Computed values

WC predicts that SnGeSe4 [C2, No. 5] has a volume of 29.3 Å^3/atom. PBEsol gives SrZnOTe [P63mc, No. 186] a volume of 22.9 Å^3/atom. PET-OMat-S+D3(BJ) (machine-learned potential) gives B7NP6 [R3] a volume of 10.5 Å^3/atom. r2SCAN predicts that Fr2PI5 [I4mm] has a volume of 50.3 Å^3/atom. r2SCAN+D3(BJ) gives LiZrSe2 [P-3m1, No. 164] a volume of 19.7 Å^3/atom. MACE-MPA-0 (machine-learned potential) predicts that WGe [P213] has a volume of 15.6 Å^3/atom. HISS gives CrB-type ScSi [Cmcm, No. 63] a volume of 17.8 Å^3/atom. SevenNet-l3i5 (machine-learned potential) gives Zr2MoAg [P4/mmm, No. 123] (remark: doubtful: it relaxed to a cell whose proportions differ from the given one's by over 8%) a volume of 20.0 Å^3/atom. HSE06 gives Ge5Se6 [C2/m] a volume of 22.8 Å^3/atom. r2SCAN gives MgGa2HfO6 [R3, No. 146] (under uniaxial strain of -1.2% in the [11-20] direction) a volume of 10.4 Å^3/atom. PET-MAD-S 1.6 (machine-learned potential) gives Si2GeSn [R3m, No. 160] (+0.8% (0001) biaxial strain) a volume of 24.4 Å^3/atom. PET-MAD-S 1.6 (machine-learned potential) predicts that ZnGeAs2 [P-4m2, No. 115] has a volume of 22.6 Å^3/atom. In experiments on ZnGeAs2 (I-42d), the volume is 22.40 Å³/atom (diffraction). PBEsol+D3(BJ) predicts that MgIn2O4 [P21/m, No. 11] has a volume of 13.1 Å^3/atom. TM predicts that RhPd5 [P4/mmm, No. 123] has a volume of 14.5 Å^3/atom. OFR2 predicts that TaNbPdNi [P4mm, No. 99] has a volume of 15.2 Å^3/atom. CHGNet 0.3.0 (machine-learned potential) gives In4N2PSb [P3m1, No. 156] (-2% (0001) biaxial strain) (remark: doubtful: it relaxed to a cell whose proportions differ from the given one's by over 8%) a volume of 21.6 Å^3/atom. LDA gives CuCdGaS3 [Cm] a volume of 19.8 Å^3/atom. r2SCAN gives Hf2CdN [Cmcm] a volume of 16.4 Å^3/atom. r2SCAN+SOC gives TaV5W2 [I4/mmm] a volume of 14.5 Å^3/atom. r2SCAN+D3(BJ)-ATM gives HgTlAlSeTe3 [P1, No. 1] a volume of 32.4 Å^3/atom. MACE-MPA-0 (machine-learned potential) gives Ru2Cu3 [I4/mmm, No. 139] a volume of 12.8 Å^3/atom. PET-OMat-S (machine-learned potential) predicts that CePdSb [P63/mmc, No. 194] has a volume of 24.7 Å^3/atom. PET-OMat-S (machine-learned potential) predicts that ZnGeN2 [I-42d] has a volume of 11.7 Å^3/atom. In the lab, ZnGeN2 (Pna21) shows a volume of 11.40 Å³/atom (diffraction). r2SCAN gives V2Pd [P4/nmm] (at 6 GPa) a volume of 13.4 Å^3/atom. PBEsol predicts that Cd2SnSe2S2 [Fmm2, No. 42] has a volume of 27.2 Å^3/atom. PET-OMAD-S (machine-learned potential) gives CsLiTe [P-6m2, No. 187] a volume of 36.1 Å^3/atom. r2SCAN predicts that BaSrTe2 [R3m] has a volume of 40.9 Å^3/atom. r2SCAN+D3(BJ) predicts that Sc2InGaO6 [P-3m1] (at 1.5 GPa) has a volume of 12.0 Å^3/atom. r2SCAN gives SrPd2As2 [Fmmm, No. 69] a volume of 19.9 Å^3/atom. MACE-MPA-0 (machine-learned potential) predicts that CaSn2Bi [P4/mmm, No. 123] has a volume of 28.8 Å^3/atom. r2SCAN gives Sc2PtPd [Fm-3m, No. 225] a volume of 17.7 Å^3/atom. PBEsol gives B1 CaO (at 4 GPa) a volume of 13.2 Å^3/atom. Measurements on CaO (Fm-3m) at ambient pressure find a volume of 13.97 Å³/atom (293 K, diffraction).